Simulation summary

When unstrained Fe3Si (Fm-3m) is measured, the band gap is 0 eV (metallic, no gap). Within GGA-PBEsol, Fe3Si (space group Fm-3m) (on the lattice of Fe3Ga) is found to have a calculated E_gap of 0.00 eV.
triclinic H₂ZnSO₅ (space group P1̄) (-3.6% (100) biaxial strain, out-of-plane dimension fixed) was studied in PBEsol+D3(BJ) (remark: doubtful: the differences between the cells may be largely numerical noise or rounding), where its electron band mass equals 0.47 m_0.
Within GGA-PBE, cubic Cs₂AgAlF₆ (space group Fm3̄m) is found to have a compression modulus of 40 GPa.
Within PBE0@PBE, GeS₂-II is found to have a calculated minimum direct energy gap of 4.385 eV.
rhombohedral Y₃Sc₃InN₇ (space group R3m) was studied in PET-OMat-S (machine-learned potential), where its compression modulus equals 167 GPa.
hexagonal ordered Mo₀.₅W₀.₅Se₂ (space group P6̄m2) was studied in rVV10, where its cell volume per atom equals 21.4 Å³/atom.
Within MACE-MPA-0 (machine-learned potential), rhombohedral SbBPAs (space group R3m) is found to have a softest optical mode frequency at q = 0 (negative if unstable) of 46.45 cm^-1.
TiV2NbO8 (space group Cmmm) was studied in r²SCAN, where its total magnetic moment per atom equals 0.25 μB/atom.
Within GGA-PBE, monoclinic YGaO₃ (space group C2/m) is found to have a mass density of 5.296 g cm⁻³, a mean nearest-neighbor separation of 2.024 Å, a cell length a of 11.48 Å, a b-axis lattice constant of 3.303 Å, a unit-cell parameter c of 7.072 Å and a β (conventional cell) of 104.9 degrees.
Within SevenNet-l3i5 (machine-learned potential), Ba3HfTi2O9 (space group Pmm2) is found to have a softest optical mode frequency at q = 0 (negative if unstable) of -235.4 cm^-1.
Within PET-MAD-S 1.6 (machine-learned potential), monoclinic Ti₄PtPd₃Si₈ (space group Pm) is found to have a softest optical mode frequency at q = 0 (negative if unstable) of 56.29 cm^-1.
Within RPBE, tetragonal FeIr₂Ni (space group P4/mmm) (remark: not the ground state) is found to have a density of states N(E) averaged over approximately EF ± 0.2 eV of 1.358 states/eV per atom, an average Fermi velocity of 3.118 10⁵ m/s, a spin polarisation of the electronic states near the Fermi level of -9.64 % and a largest on-site spin moment of 2.453 μB.
Within LDA, cubic ThB₁₂ (space group Fm3̄m) (-1.2% biaxial strain parallel to (111)) is found to have a cell volume per atom of 8.0 Å³/atom.
Measurements on PtFe (P4/mmm) find a saturation moment per atom of 1.7 μB (magnetization). Within LDA, rhombohedral PtFe (space group R3̄m) is found to have a total magnetic moment per atom of 1.53 μB/atom.
As measured, RuSi (phase not stated) has a formation enthalpy of -84.5 kJ/mol (298 K). FeSi-type RuSi (space group P2₁3) was studied in GGA-PBE, where its E_form equals -0.63 eV per atom.
Within GGA-PBEsol, trigonal ordered Cd₀.₂₅Zn₀.₇₅S (space group P3m1) is found to have a cell length a of 3.855 Å, a unit-cell parameter c of 25.46 Å, a mass density of 4.427 g cm⁻³ and a mean nearest-neighbor separation of 2.338 Å.